{"formula": "wurtzite-derived Mg2PN3", "case": "-0.75% uniaxial strain parallel to [001]", "expt.": "unstrained Mg2PN3 (Cmc21): volume = 10.87 Å³/atom (diffraction)", "xc": "PBEsol", "cell volume per atom [Å^3/atom]": 10.8}
{"formula": "tetragonal strontium peroxide (SrO2)", "sg": "I4/mmm, tetragonal", "expt.": "volume = 13.76 Å³/atom (diffraction)", "xc": "PBEsol", "cell volume per atom [Å^3/atom]": 13.7}
{"formula": "orthorhombic Cu2Cr4CN", "sg": "Pmm2, orthorhombic", "case": "+1.5% uniaxial strain parallel to [001]", "xc": "PBEsol", "remark": "doubtful", "cell volume per atom [Å^3/atom]": 10.2}
{"formula": "orthorhombic SnCuO2", "sg": "Imma, orthorhombic", "xc": "r2SCAN+D3(BJ)", "remark": "not the ground state", "cell volume per atom [Å^3/atom]": 16.5}